Calculated properties

According to PBE, TiVP4O14 in P1, No. 1 (-1% (001) biaxial strain) has a distance from oxygen to the furthest atom in its first coordination sphere of 1.622 angstrom and a perpendicular strain ε⊥ along the (001) normal of 1.053 %. At the PBE level, ordered Ta0.5Nb0.5C in P-6m2, No. 187 shows a volume per atom of 13 Å3/atom. At the PBEsol level, BaSr2Ti3O9 in P4/mmm shows a length of lattice vector a of 3.926 angstrom, a c-axis lattice parameter of 11.78 angstrom, a crystallographic density Dx of 5.490 g/cm^3 and a mean nearest-neighbour distance of 2.115 angstrom. At the EAM (force field) level, CoNi2Cu in R3m, No. 160 (+1.2% axial strain in the [11-20] direction) shows a total energy per atom referenced to zero strain of 0.960 meV per atom and a σ_uniaxial (tensile > 0) of 2.233 GPa. At the r2SCAN level, WMo in Cmmm shows a volume per atom of 16 Å3/atom. At the r2SCAN level, ordered Si0.5Sn0.5 in Cm, No. 8 shows a length of lattice vector a of 14.04 angstrom, a unit-cell parameter b of 4.208 angstrom, a c-axis lattice parameter of 6.020 angstrom, a crystallographic density Dx of 4.538 g/cm^3, a mean nearest-neighbour distance of 2.492 angstrom and a conventional unit cell angle β of 115.0 degrees. At the PET-OMAD-S (machine-learned potential) level, Al2NP in Cm, No. 8 shows an isotropic shear modulus μ (Hill approximation) of 59.58 GPa and a VRH-averaged elastic modulus E of 151.7 GPa. At the r2SCAN level, KTaS3 in R3m, No. 160 (at a pressure of 2 GPa) shows a length of lattice vector a of 6.810 angstrom, a c-axis lattice parameter of 8.474 angstrom, a crystallographic density Dx of 4.628 g/cm^3, a mean nearest-neighbour distance of 2.495 angstrom, a minimum distance from S to its nearest neighbors of 2.276 angstrom and a distance from sulfur to the furthest atom in its first coordination sphere of 2.610 angstrom. At the LDA level, NbPtS4 in C2/m, No. 12 (at a pressure of 1 GPa) shows a volume per atom of 18 Å3/atom. According to PBE, beta-Mn2V2O7 (+1.2% axial strain in the [010] direction) has a largest local spin magnetic moment μ_spin of 4.131 μ_B, a total energy per atom referenced to zero strain of 0.425 meV per atom and a σ_uniaxial (tensile > 0) of 0.949 GPa. Experiment gives unstrained Mn2V2O7 (alpha, triclinic, P-1) an ordered moment of 5.19 μB (single crystal, for Mn, 4 K, single-crystal neutron diffraction refinement). According to LDA (VWN), BaCaTi2O6 in Fm-3m, No. 225 has a calculated VBM–CBM gap of 1.8 eV. According to MACE-MPA-0 (machine-learned potential), Sn4SeS3 in Pm-3m (on the lattice of Pb4SeS3) has a lowest optical phonon frequency at Γ (imaginary shown as negative) of -124.4 cm⁻¹. At the PBEsol level, GeSi9C2 in Pm (+1% uniaxial strain along [100]) shows an electronic DOS in a window of about ±0.4 eV centered on the Fermi energy of 0.107 states/eV per atom, a total energy per atom referenced to zero strain of 0.683 meV per atom and a σ_uniaxial (tensile > 0) of 1.378 GPa. According to PBE, ordered W0.25Mo0.75S2 in Pmm2, No. 25 (-1% (010) biaxial strain) has a calculated minimum direct band gap of 1.392 eV. According to PBE, SrCaZr2O6 in Imm2, No. 44 has a crystallographic density Dx of 4.904 g/cm^3, a mean nearest-neighbour distance of 2.166 angstrom, a length of lattice vector a of 5.838 angstrom, a unit-cell parameter b of 8.143 angstrom, a c-axis lattice parameter of 5.786 angstrom and a minimum nearest-neighbour distance for Zr of 2.096 angstrom. At the PBE+D3(BJ) level, Ti2CS2 in I4/mmm (at 2 GPa) shows a length of lattice vector a of 4.038 angstrom, a c-axis lattice parameter of 9.721 angstrom, a crystallographic density Dx of 3.600 g/cm^3, a mean nearest-neighbour distance of 2.220 angstrom, a minimum distance from C to its nearest neighbors of 2.019 angstrom and a distance from carbon to the furthest atom in its first coordination sphere of 2.019 angstrom. According to PBEsol, CdTe in P63mc, No. 186 has a conduction-band effective mass of 0.06 m₀. When CdTe (F-43m) is measured, the electron mass is 0.11 m_e (298 K). At the LDA level, ordered Ru3Ge0.5Sn0.5 in R-3m, No. 166 shows an electronic DOS in a window of about ±0.2 eV centered on the Fermi energy of 1.448 states/eV per atom, a spin polarization around the Fermi energy of 4.20 % and a largest local spin magnetic moment μ_spin of 0.341 μ_B. According to PET-OMAD-S+D3(BJ) (machine-learned potential), NaLiS in P63/mmc, No. 194 has a C44 of 34.27 GPa, a VRH Poisson's ratio of 0.210, a vL (polycrystal) of 5.983 km s⁻¹, a speed of sound (shear waves, polycrystal) of 3.624 km s⁻¹ and a θD from elastic constants of 473.6 K. At the GLLB-SC level, TaVO5 in I4mm, No. 107 (at a pressure of 8 GPa) shows a calculated minimum direct band gap of 1.506 eV. According to rev-vdW-DF2, ordered WS0.75Te1.25 in Pm, No. 6 (+2% axial strain in the [010] direction) has a volume per atom of 24 Å3/atom. At the PET-OMat-S+D3(BJ) (machine-learned potential) level, YTaBr7Cl in P1, No. 1 (+2.4% (100) biaxial strain) shows a volume per atom of 33 Å3/atom. At the r2SCAN level, NbMoV2O8 in Pmmm, No. 47 shows a net spin moment of 0.4 μB per atom. According to PBE+U, GdCo9Cd2 in R-3m, No. 166 has a length of lattice vector a of 4.947 angstrom and a c-axis lattice parameter of 23.63 angstrom.